Simulation summary

## LaCeNiO4 (I4mm), +3% biaxial strain in the (001) plane
DFT (PBE) results
lattice constant a: 3.859 Å
lattice constant c: 12.76 Å
density: 7.023 g/cm³
mean distance to the nearest neighbour: 2.094 Å
shortest distance from O to its first shell of neighbours: 1.930 Å
longest distance from O to its first shell of neighbours: 2.291 Å

## GaSb (I-4m2)
DFT (r2SCAN) results
lattice constant a: 5.465 Å
lattice constant c: 3.135 Å
density: 6.793 g/cm³
mean distance to the nearest neighbour: 2.843 Å
shortest distance from Ga to its first shell of neighbours: 2.843 Å
longest distance from Ga to its first shell of neighbours: 3.135 Å
experimental value: GaSb (zinc blende, F-43m): density 5.6146 g/cm³ (300 K, X-ray density)

## Mn4FeNi5 (P4/mmm)
DFT (PBE) results
lattice constant a: 2.797 Å
lattice constant c: 15.69 Å
density: 7.700 g/cm³
mean distance to the nearest neighbour: 2.521 Å

## ordered Ge0.1Si0.9 (#8), -1% uniaxial strain parallel to [010]
DFT (PBEsol) results
lattice constant a: 12.80 Å
lattice constant b: 3.825 Å
lattice constant c: 9.460 Å
density: 2.677 g/cm³
mean distance to the nearest neighbour: 2.352 Å
shortest distance from Ge to its first shell of neighbours: 2.379 Å

## Ge9Si (R3m), +2.4% biaxial strain in the (0001) plane
DFT (LDA) results
lattice constant a: 4.056 Å
lattice constant c: 47.98 Å
density: 4.969 g/cm³
mean distance to the nearest neighbour: 2.430 Å
shortest distance from Ge to its first shell of neighbours: 2.388 Å
longest distance from Ge to its first shell of neighbours: 2.469 Å

## lead niobate (PbNb2O6) (#146), biaxially strained by -0.5% in the (0001) plane
DFT (PBE) results
lattice constant a: 10.58 Å
lattice constant c: 11.84 Å
density: 6.368 g/cm³
mean distance to the nearest neighbour: 1.971 Å
shortest distance from O to its first shell of neighbours: 1.817 Å
longest distance from O to its first shell of neighbours: 2.328 Å
experimental value: unstrained PbNb2O6 (changbaiite, R3m): density 6.48 g/cm³

## Ru2NiGe2Si (#156), at a pressure of 9 GPa
DFT (PBEsol) results
lattice constant a: 4.118 Å
lattice constant c: 5.091 Å
density: 9.642 g/cm³
mean distance to the nearest neighbour: 2.475 Å
shortest distance from Ge to its first shell of neighbours: 2.456 Å
longest distance from Ge to its first shell of neighbours: 2.969 Å

## ordered In0.5Ga0.5P (#8), +1.5% uniaxial strain parallel to [100]
DFT (PBE) results
lattice constant a: 15.25 Å
lattice constant b: 4.029 Å
lattice constant c: 9.635 Å
density: 4.310 g/cm³
mean distance to the nearest neighbour: 2.440 Å
shortest distance from P to its first shell of neighbours: 2.361 Å

## SnO (Cmc21)
rev-vdW-DF2 results
lattice constant a: 4.600 Å
lattice constant b: 5.155 Å
lattice constant c: 12.12 Å
density: 6.224 g/cm³
mean distance to the nearest neighbour: 2.162 Å
experimental value: a = 5, b = 5.72, c = 11.12 Å (diffraction, on the paper's own axes); SnO (cubic or tetragonal): density 6.446 g/cm³

## TaNb3As2P2 (Pmm2), +1.2% uniaxial strain along [001]
DFT (r2SCAN) results
lattice constant a: 3.369 Å
lattice constant b: 3.396 Å
lattice constant c: 11.74 Å
density: 8.299 g/cm³
mean distance to the nearest neighbour: 2.562 Å
shortest distance from Ta to its first shell of neighbours: 2.531 Å

## Hf2Ti2CN3 (#25)
DFT (PBE) results
lattice constant a: 3.136 Å
lattice constant b: 4.454 Å
lattice constant c: 6.251 Å
density: 9.639 g/cm³
mean distance to the nearest neighbour: 2.185 Å
shortest distance from N to its first shell of neighbours: 2.133 Å

## Sn4ZnSe5 (#139)
DFT (r2SCAN) results
lattice constant a: 4.240 Å
lattice constant c: 29.87 Å
density: 5.784 g/cm³
mean distance to the nearest neighbour: 2.659 Å

## TaWRu2 (#47), at a pressure of 20 GPa
DFT (PBEsol) results
lattice constant a: 2.815 Å
lattice constant b: 3.593 Å
lattice constant c: 5.603 Å
density: 16.61 g/cm³
mean distance to the nearest neighbour: 2.672 Å
shortest distance from Ta to its first shell of neighbours: 2.691 Å

## Li6PBi (#187), biaxially strained by -0.75% in the (0001) plane
DFT (PBE) results
lattice constant a: 4.509 Å
lattice constant c: 8.070 Å
density: 3.291 g/cm³
mean distance to the nearest neighbour: 2.558 Å
shortest distance from P to its first shell of neighbours: 2.574 Å
longest distance from P to its first shell of neighbours: 2.880 Å

## WReSe4 (#187)
PBE+D3(BJ) results
lattice constant a: 3.278 Å
lattice constant c: 12.66 Å
density: 9.664 g/cm³
mean distance to the nearest neighbour: 2.530 Å
shortest distance from W to its first shell of neighbours: 2.537 Å
longest distance from W to its first shell of neighbours: 2.537 Å

## Sn4GeSeTe4 (#160)
DFT (PBEsol) results
lattice constant a: 4.338 Å
lattice constant c: 53.66 Å
density: 6.477 g/cm³
mean distance to the nearest neighbour: 2.992 Å
shortest distance from Ge to its first shell of neighbours: 2.914 Å
longest distance from Ge to its first shell of neighbours: 2.972 Å

## BiNbTe4 (P21/m), at 1 GPa
r2SCAN+D3(BJ) results
lattice constant a: 6.730 Å
lattice constant b: 3.707 Å
lattice constant c: 14.04 Å
density: 7.702 g/cm³
mean distance to the nearest neighbour: 2.858 Å
shortest distance from Te to its first shell of neighbours: 2.759 Å

## Ge2BiSb3Te8 (#6)
rev-vdW-DF2 results
lattice constant a: 7.457 Å
lattice constant b: 4.294 Å
lattice constant c: 14.04 Å
density: 6.534 g/cm³
mean distance to the nearest neighbour: 2.984 Å
β of the conventional cell: 100.3 °

## B1 silver monochloride, biaxially strained by -3% in the (111) plane
DFT (PBE) results
lattice constant a: 5.580 Å
density: 5.499 g/cm³
mean distance to the nearest neighbour: 2.790 Å
shortest distance from Ag to its first shell of neighbours: 2.790 Å
longest distance from Ag to its first shell of neighbours: 2.790 Å
strain normal to the (111) plane: 4.460 %
experimental value: unstrained AgCl (Fm-3m): density 5.589 g/cm³ (273 K, given as specific gravity); unstrained AgCl (sodium chloride structure, Fm-3m): a = 5.547 Å

## Rb4Fe3O6 (#12)
PBE+U results
lattice constant a: 9.785 Å
lattice constant b: 6.513 Å
lattice constant c: 8.312 Å
β of the conventional cell: 91.10 °

## Mg2CdIn2SiO8 (#8), biaxially strained by -1.6% in the (001) plane
DFT (r2SCAN) results
lattice constant a: 17.06 Å
lattice constant b: 3.237 Å
lattice constant c: 6.029 Å
density: 5.490 g/cm³
mean distance to the nearest neighbour: 1.919 Å
shortest distance from Si to its first shell of neighbours: 1.661 Å

## ordered W0.5Mo0.5N (#164)
DFT (PBE) results
lattice constant a: 2.857 Å
lattice constant c: 5.751 Å
density: 12.57 g/cm³
mean distance to the nearest neighbour: 2.186 Å
shortest distance from Mo to its first shell of neighbours: 2.193 Å
longest distance from Mo to its first shell of neighbours: 2.193 Å

## wurtzite indium monoantimonide (#186), biaxially strained by +3% in the (11-20) plane
DFT (PBE) results
lattice constant a: 4.766 Å
lattice constant c: 7.934 Å
density: 5.159 g/cm³
mean distance to the nearest neighbour: 2.896 Å
shortest distance from Sb to its first shell of neighbours: 2.896 Å
longest distance from Sb to its first shell of neighbours: 2.945 Å
experimental value: InSb (P63mc): a = 4.571, c = 7.522 Å (nanostructure, X-ray diffraction); unstrained InSb (cubic, F-43m): density 5.775 g/cm³ (300 K)

## La3NbO7 (#63), -4.5% uniaxial strain parallel to [100]
DFT (PBE) results
lattice constant a: 10.69 Å
lattice constant b: 7.778 Å
lattice constant c: 7.947 Å
density: 6.250 g/cm³
mean distance to the nearest neighbour: 2.161 Å
shortest distance from La to its first shell of neighbours: 2.339 Å
experimental value: La3NbO7 (Cmcm): a = 11.176, b = 7.639, c = 7.761 Å (polycrystal, X-ray diffraction, on the paper's own axes)